{"formula": "hexagonal close-packed zinc", "xc": "DFT (PBEsol)", "ρab (phonon-limited, 300 K) [μΩ-cm]": 5.723, "c-axis ρe-ph at 300 K [μΩ-cm]": 4.783, "EPC constant λ": 0.356, "average distance an electron travels between collisions at 300 K [nm]": 18.86, "observed": "resistivity 5.9 μΩ cm (hexagonal, single crystal, in the basal plane, 298 K), resistivity 6.15 μΩ cm (hexagonal, along c), electron–phonon coupling constant 0.38 (by McMillan's formula, from measured Tc with mu* = 0.13)"}
{"formula": "trigonal InAuPdCu", "sg": "No. 156", "xc": "DFT (PBE)", "average volume per atom [A^3/atom]": 20}
{"formula": "cubic In₄P₃N", "sg": "No. 215", "xc": "DFT (PBEsol)", "Hill-averaged shear modulus GH [GPa]": 32.58, "E_Hill [GPa]": 85.72, "highest phonon frequency at q = 0 for the cell used in the calculation [1/cm]": 428.2, "energy relative to the composition-weighted average of InP and InN in their F4̄3m forms [meV/atom]": 96.08, "Poisson's ratio from the Hill-averaged bulk and shear moduli": 0.316, "theoretical Vickers hardness (Hv, empirical model) [GPa]": 4.919}
{"formula": "Ga2AlN3", "sg": "P3m1", "case": "+2% biaxial strain in the (0001) plane", "xc": "PBE0@PBE", "computed electronic band gap [eV]": 4.0, "observed": "Ga2AlN3 (alloy, P63mc): band gap 4.09 eV (film, photoluminescence peak)"}
{"formula": "ZrSiO4", "sg": "I41/amd", "case": "at 5 GPa", "xc": "rigid-ion Morse (force field)", "average volume per atom [A^3/atom]": 11, "observed": "ZrSiO4 (I41/amd) at ambient pressure: volume 10.88 Å³/atom (diffraction)"}
{"formula": "TaAs", "sg": "I41md", "xc": "DFT (PBEsol)", "bulk modulus K [GPa]": 191}
{"formula": "CuAu-type InGaP₂", "xc": "GLLB-SC", "computed electronic band gap [eV]": 1.9, "observed": "Ga0.5In0.5P (alloy, F-43m): band gap 1.9 eV (298 K, direct, random alloy (disordered Ga/In))"}
{"formula": "sperrylite (platinum diarsenide)", "xc": "PET-OMAD-S (machine-learned potential)", "remark": "without LO-TO splitting", "top zone-centre optical mode [1/cm]": 275}
{"formula": "tetragonal RuNiSi₂", "sg": "No. 123", "xc": "DFT (PBEsol)", "ΔHf [eV atom⁻¹]": -0.5}
{"formula": "tetragonal ZrHfO₄", "sg": "No. 88", "xc": "DFT (PBEsol)", "Hill-averaged shear modulus GH [GPa]": 76.01, "E_Hill [GPa]": 202.2, "elastic tensor component C11 [GPa]": 487.7, "elastic tensor component C12 [GPa]": 132.5, "elastic tensor component C13 [GPa]": 67.91}
{"formula": "trigonal Cs₂RbI₃", "sg": "No. 164", "xc": "DFT (PBEsol)", "ΔHf [eV atom⁻¹]": -1.7}
{"formula": "rhombohedral AgBiSe2", "sg": "R-3m", "xc": "HSEsol", "computed electronic band gap [eV]": 0.6, "observed": "AgBiSe2 (P-3m1): band gap 0.6 eV (at an unstated temperature)"}
{"formula": "zinc-blende gallium phosphide", "sg": "No. 216", "case": "at 4 GPa", "xc": "DFT (LDA)", "average volume per atom [A^3/atom]": 19, "observed": "GaP (F-43m) at ambient pressure: volume 20.24 Å³/atom (diffraction)"}
{"formula": "lithium niobite (LiNbO₂)", "xc": "DFT (PBEsol)", "ΔHf [eV atom⁻¹]": -2.5}
{"formula": "trigonal GaAlAs₂", "sg": "No. 156", "case": "+3.6% uniaxial strain along [0001]", "xc": "WC", "computed min. direct gap [eV]": 0.456}
{"formula": "alpha-Sn", "sg": "Fd-3m", "case": "+1.5% biaxial strain in the (110) plane", "xc": "DFT (PBE)", "average DOS within approximately ±0.2 eV of the Fermi level [states/eV per atom]": 0.079}
{"formula": "wurtzite InN", "sg": "P63mc", "case": "-3% biaxial strain in the (0001) plane", "xc": "r²SCANh", "computed electronic band gap [eV]": 0.7, "observed": "unstrained InN (P63mc): band gap 0.7 eV (300 K, direct)"}
{"formula": "hexagonal tantalum diphosphide", "sg": "No. 191", "xc": "DFT (r2SCAN)", "mass density [g cm⁻³]": 9.215, "average nearest-neighbour interatomic distance [Å]": 2.535, "lattice parameter along the a axis [Å]": 4.152, "lattice parameter c [Å]": 2.931, "average distance from the P site to its 3 nearest neighbors [Å]": 2.397, "observed": "TaP2 (NbAs2 type, C2/m): density 8.41 g/cm³"}
{"formula": "cubic nickel disilicide", "sg": "No. 225", "case": "-0.75% uniaxial strain along [001]", "xc": "DFT (PBEsol)", "average DOS within approximately ±0.2 eV of the Fermi level [states/eV per atom]": 0.294, "average vF [10⁵ m/s]": 6.582, "ħω_p (directional average) [eV]": 5.515, "free-carrier plasma energy in the ab plane [eV]": 5.551, "c-axis Drude plasma frequency [eV]": 5.443, "orientation-averaged ρλ product [10⁻¹⁶ Ω m²]": 12.98, "observed": "unstrained NiSi2 (Fm-3m): plasma energy 4.6 eV (Drude fit to optical constants)"}
{"formula": "hexagonal NbWC₂", "sg": "No. 187", "xc": "DFT (PBEsol)", "ρab (phonon-limited, 300 K) [μΩ-cm]": 21.84, "c-axis ρe-ph at 300 K [μΩ-cm]": 98.14, "EPC constant λ": 0.539, "average distance an electron travels between collisions at 300 K [nm]": 4.708}
{"formula": "half-Heusler LiAlSi", "xc": "DFT (r2SCAN)", "frequency of the lowest Γ-point optical mode (negative values denote imaginary frequencies) [1/cm]": 353.8}
{"formula": "cubic lithium fluoride", "sg": "No. 225", "case": "at 5 GPa", "xc": "PET-OMAD-S (machine-learned potential)", "polycrystalline P-wave velocity [km/s]": 7.681, "transverse acoustic velocity vT in polycrystalline form [km/s]": 4.622, "θD from elastic constants [K]": 775.6, "observed": "LiF (NaCl structure, Fm-3m) at ambient pressure: transverse speed of sound 4.305 km/s (polycrystal, derived from elastic constants and density, VRH average); LiF (rock salt, Fm-3m) at ambient pressure: longitudinal speed of sound 7.203 km/s (297 K, adiabatic, Hill average from single-crystal constants, resonance); LiF (rocksalt, Fm-3m) at ambient pressure: Debye temperature 735 K (calorimetric, low-temperature limit)"}
{"formula": "kotulskite (palladium monotelluride)", "xc": "RPBE", "average DOS within approximately ±0.2 eV of the Fermi level [states/eV per atom]": 0.565}
{"formula": "MgZnSe2", "sg": "P3m1", "xc": "DFT (PBEsol)", "computed electronic band gap [eV]": 1.6}
{"formula": "trigonal MgZnSSe", "sg": "No. 156", "case": "at 3 GPa", "xc": "HSE06@PBE", "computed min. direct gap [eV]": 2.879}
{"formula": "tetragonal RhPtNiAl₃", "sg": "No. 99", "xc": "DFT (PBEsol)", "average volume per atom [A^3/atom]": 13}
{"formula": "tetragonal NiRhAl₂", "sg": "No. 123", "xc": "DFT (r2SCAN)", "average DOS within approximately ±0.2 eV of the Fermi level [states/eV per atom]": 0.410, "average vF [10⁵ m/s]": 4.861, "Hill-averaged shear modulus GH [GPa]": 90.43, "E_Hill [GPa]": 234.7, "elastic tensor component C11 [GPa]": 272.6, "elastic tensor component C12 [GPa]": 147.9}
{"formula": "cubic LuHg", "sg": "No. 221", "case": "on the lattice of LuAu", "xc": "DFT (PBEsol)", "average nearest-neighbour interatomic distance [Å]": 3.011, "average distance from the Hg site to its 8 nearest neighbors [Å]": 3.011}
{"formula": "tetragonal Mo₃Al₅", "sg": "No. 123", "case": "on the lattice of Nb3Al5", "xc": "PW91", "average DOS within approximately ±0.2 eV of the Fermi level [states/eV per atom]": 0.898}
{"formula": "tetragonal calcium carbide", "sg": "No. 139", "xc": "DFT (PBEsol)", "conduction-band effective mass [m_0]": 0.43}
{"formula": "rock-salt CaTe", "sg": "Fm-3m", "case": "-1% biaxial strain in the (111) plane", "xc": "PBEsol on HSE06 bands + SOC", "direction-averaged μe at 300 K [cm² V⁻¹ s⁻¹]": 99.97, "directionally averaged electron mobility in the plane of the applied strain at T = 300 K [cm² V⁻¹ s⁻¹]": 100.2, "electron mobility μe normal to the strain plane at 300 K [cm² V⁻¹ s⁻¹]": 99.60, "μp at 300 K (isotropic average) [cm² V⁻¹ s⁻¹]": 95.84, "hole mobility at 300 K averaged over directions in the strained plane [cm² V⁻¹ s⁻¹]": 108.4, "hole mobility μ⊥ at 300 K (perpendicular to the strain plane) [cm² V⁻¹ s⁻¹]": 70.66}
{"formula": "CuAu-ordered GaAlN₂", "sg": "No. 115", "xc": "DFT (PBE)", "conduction-band effective mass [m_0]": 0.23}